Computed values

[MACE-MPA-0 (machine-learned potential)] ScGaAlN₃ (Imm2, no. 44): bulk modulus K = 213 GPa
[PET-MAD-S 1.6 (machine-learned potential)] Al₃NP₂ (P3m1, no. 156), constrained to the Ga₃NP₂ lattice: bulk modulus K = 93 GPa
[DFT (PBE)] ordered Cd₀.₅Hg₀.₅BeS₂ (P3m1, no. 156): bulk modulus K = 63 GPa
[WC] Mg₂HgSeTe₂ (P3m1, no. 156): bulk modulus K = 41 GPa
[DFT-LDA] Ga4TeSe2S (R3m): bulk modulus K = 35 GPa
[PET-OMat-S (machine-learned potential)] CoPtPdMn (Pmmm, no. 47) (remark: not the ground state): bulk modulus K = 139 GPa
[DFT-LDA] galena (PbS) (Fm-3m), started as R3m: bulk modulus K = 65 GPa [expt.: bulk modulus 52 GPa]
[MACE-MPA-0 (machine-learned potential)] Al₄HfNbC₅ (R3m, no. 160): bulk modulus K = 207 GPa
[PET-MAD-S 1.6 (machine-learned potential)] 2H-CuAlO₂ (P6₃/mmc, no. 194): bulk modulus K = 178 GPa [expt.: CuAlO2 (R-3m): bulk modulus 200 GPa (high-pressure X-ray diffraction)]
[DFT (PBE)] MnCu₃ (Pm3̄m, no. 221) (remark: not the ground state): bulk modulus K = 123 GPa
[PET-OMat-S+D3(BJ) (machine-learned potential)] InGaSb2 (Pmc21): bulk modulus K = 44 GPa
[SevenNet-l3i5 (machine-learned potential)] MgCo3O4 (Pm): bulk modulus K = 114 GPa
[r2SCAN+rVV10] ordered In₀.₅Ga₀.₅As (Amm2, no. 38): bulk modulus K = 66 GPa
[PET-OMat-S (machine-learned potential)] CeO₂ (I4₁/amd, no. 141): bulk modulus K = 119 GPa [expt.: CeO2 (fluorite, Fm-3m): bulk modulus 220 GPa]
[PET-OMat-S+D3(BJ) (machine-learned potential)] YSc2GaN4 (Cm): bulk modulus K = 176 GPa
[PET-OMat-S (machine-learned potential)] ordered HgSe₀.₅Te₀.₅ (P3m1, no. 156), constrained to the Cd₂SeTe lattice: bulk modulus K = 41 GPa